DFT results

Calculations on Mg$_{2}$RhAl$_{2}$In (space group C2/m, #12) with LDA yield a volume per atom of 17.5 A^3/atom.
Calculations on Sr2Sc2InGa (space group Imma) with HSE06 yield a highest phonon frequency at q = 0 for the cell used in the calculation of 240.3 cm-1 and an enthalpy of mixing ΔH$_{mix}$ from the P4/nmm end members SrScIn and SrScGa of 5.231 meV per atom.
Calculations on TlBiS$_{2}$ (space group R3m, #160) with PBEsol yield a theoretical E$_{g}$ (direct) of 0.423 eV. Experiment gives TlBiS2 (R-3m) a band gap of 0.4 eV.
Calculations on LiCdP (space group P6$_{3}$mc, #186) with HSE06 yield a theoretical bandgap of 1.16 eV. When LiCdP (half-Heusler, F-43m) is measured, the band gap is 1.3 eV.
With rev-vdW-DF2, we obtain for Mg$_{3}$Zn$_{3}$S$_{4}$Te$_{2}$ (space group P3m1, #156) a volume per atom of 24.4 A^3/atom.
Calculations on Pb$_{2}$NiF$_{6}$ (space group P$\bar{3}$, #147) with SCAN0 yield a magnetization M of 0.22 Bohr magnetons per atom.
With HSE06, we obtain for Y2SiS (space group P4/mmm) a theoretical bandgap of 0.00 eV.
Calculations on Al$_{3}$PSb$_{2}$ (space group I$\bar{4}$m2, #119) with r²SCANh yield a theoretical E$_{g}$ (direct) of 1.633 eV.
Calculations on RbC$_{2}$N$_{2}$Br (space group C2/m, #12) with PBEsol yield a unit cell dimension a of 7.916 Å, a lattice constant b of 4.628 Å, a unit-cell edge length c of 9.565 Å, a density ρ of 2.109 g/cm3, an average nearest-neighbor distance of 1.631 Å and a conventional unit cell angle β of 102.3 °.
Calculations on Li2ZnSiS4 (space group Pmn21) with HISS yield a theoretical E$_{g}$ (direct) of 4.685 eV.
Calculations on Ge$_{2}$SiC (space group Pmm2, #25) (ε$_{biax}$ = +3% in the (001) plane) with r²SCAN+D3(BJ)-ATM (remark: doubtful: the k-mesh, or the interpolation on it, may be too coarse) yield a volume per atom of 16.3 A^3/atom.
Calculations on TiTeSe$_{2}$S$_{2}$ (space group P$\bar{1}$, #2) with HSE06+D3(BJ) yield a theoretical bandgap of 0.23 eV.
Calculations on InGa5P3Sb3 (space group P3m1) (at 3 GPa) with GAM (remark: doubtful: differences from other cells or methods may come from unequal k-meshes, smearings or other settings; without LO-TO splitting) yield a top zone-centre optical mode of 361 cm-1.
Calculations on RuSn (space group P6$_{3}$/mmc, #194) with PET-OMat-S (machine-learned potential) (remark: without LO-TO splitting) yield a top zone-centre optical mode of 204 cm-1.
With r2SCAN, we obtain for SrAl$_{2}$O$_{4}$ (space group Pnma, #62) (same cell size and shape as CaAl$_{2}$O$_{4}$) a theoretical bandgap of 5.26 eV. When unstrained SrAl2O4 (P21) is measured, the band gap is 6.5 eV.
With r²SCAN+D3(BJ)-ATM, we obtain for Ir$_{2}$SbAsSe$_{2}$ (space group P2$_{1}$, #4) (uniaxial strain ∥ [001]: -1.5%) a theoretical E$_{g}$ (direct) of 1.719 eV.